[DFT-LDA] potassium hydrogen fluoride (KHF2) in I4/mcm, -0.75% uniaxial strain along [100]: mean atomic volume = 12 Å^3/atom [observed: unstrained KHF2 (I4/mcm): volume = 13.68 Å³/atom (diffraction)]
[DFT (PBE)] Co3ZnF8 in P2/m, +3% uniaxial strain along [010]: mean atomic volume = 12 Å^3/atom
[r2SCAN meta-GGA] SnSiO4 in P63mc: mean atomic volume = 22 Å^3/atom
[DFT (PBEsol)] ordered Hg0.25Zn0.75S0.75Te0.25 in Cm: mean atomic volume = 23 Å^3/atom
[r2SCAN meta-GGA] Nb2MoRu9 in P4/mmm, -3% biaxial strain in the (110) plane: mean atomic volume = 14 Å^3/atom
[SevenNet-0 (machine-learned potential)] Zn4InGaO7 in P63/mmc: mean atomic volume = 12 Å^3/atom
[rigid-ion Morse (force field)] ordered Ba0.5Sr0.5TiO3 in Fm-3m, +0.75% biaxial strain in the (111) plane: mean atomic volume = 13 Å^3/atom
[SevenNet-l3i5 (machine-learned potential)] CoNi3Si4 in Pm, at 12 GPa (remark: doubtful: it relaxed to a cell whose proportions differ from the given one's by over 8%): mean atomic volume = 11 Å^3/atom
[EAM (force field)] Co2AlNi in P-6m2 (remark: doubtful: it relaxed to a cell whose proportions differ from the given one's by over 8%): mean atomic volume = 12 Å^3/atom
[PBE+D3(BJ)] tungsten(IV) sulfide (WS2) in P63/mmc: mean atomic volume = 17 Å^3/atom [observed: volume = 17.68 Å³/atom (diffraction)]
[DFT (PBEsol)] orthorhombic calcium dibromide: mean atomic volume = 32 Å^3/atom [observed: volume = 32.74 Å³/atom (diffraction)]
[SevenNet-l3i5 (machine-learned potential)] TlPbCl2Br in Pmma, at 6 GPa: mean atomic volume = 27 Å^3/atom
[DFT (PBEsol)] KNaTaNbO6 in Pmmm: mean atomic volume = 12 Å^3/atom
[SevenNet-l3i5 (machine-learned potential)] ScCu2InO4 in C2/m: mean atomic volume = 14 Å^3/atom
[rSCAN] Heusler CuRh2Sn in Fm-3m: mean atomic volume = 15 Å^3/atom [observed: volume = 14.51 Å³/atom (diffraction)]
[DFT-LDA] Sn3ZnO4 in C2/m: mean atomic volume = 16 Å^3/atom
[PET-OMAD-S (machine-learned potential)] ordered W0.25Mo0.75 in Cmmm: mean atomic volume = 15 Å^3/atom
[r2SCAN+D3(BJ)] ScB6N7 in Fmm2: mean atomic volume = 9 Å^3/atom
[MACE-MPA-0 (machine-learned potential)] ordered Ga0.5Al0.5As0.5Sb0.5 in P3m1, at 2 GPa: mean atomic volume = 26 Å^3/atom
[MEAM (force field)] FePd in Pm-3m (remark: not the ground state): mean atomic volume = 13 Å^3/atom
[DFT (PBE)] SrMnP2 in P4/nmm (remark: not the ground state): mean atomic volume = 21 Å^3/atom
[DFT (PBE)] AuNi2Sn in Fm-3m: mean atomic volume = 15 Å^3/atom
[MACE-MPA-0 (machine-learned potential)] SrInGe in Pnma: mean atomic volume = 28 Å^3/atom
[SevenNet-l3i5 (machine-learned potential)] PbGa2O4 in Cc: mean atomic volume = 16 Å^3/atom [observed: PbGa2O4 (P1): volume = 15.07 Å³/atom (diffraction)]
[DFT-LDA] TaMoS2Te2 in P-6m2, +0.8% uniaxial strain along [0001]: mean atomic volume = 20 Å^3/atom
[DFT (PBE)] Hf2Ti2CN3 in Cm, -0.8% biaxial strain in the (001) plane: mean atomic volume = 11 Å^3/atom
[DFT (PBEsol)] Ti2VC2N in I4mm: mean atomic volume = 9 Å^3/atom
[PBE+D3(BJ)] HfZrS2Se2 in Pm, +0.8% uniaxial strain along [010]: mean atomic volume = 23 Å^3/atom
[r2SCAN meta-GGA] Ag3Cu3Sn2 in P-6m2, +2.4% uniaxial strain along [1-100]: mean atomic volume = 17 Å^3/atom
[SevenNet-l3i5 (machine-learned potential)] SrGa2In2 in Imm2, -1.6% biaxial strain in the (010) plane: mean atomic volume = 26 Å^3/atom
[r2SCAN meta-GGA] La2NiSiS6 in P4/mmm: mean atomic volume = 19 Å^3/atom
[SevenNet-l3i5 (machine-learned potential)] o-hafnium dioxide in Pca21, -1.2% biaxial strain in the (001) plane: mean atomic volume = 11 Å^3/atom [observed: unstrained HfO2 (P21/c): volume = 11.53 Å³/atom (diffraction)]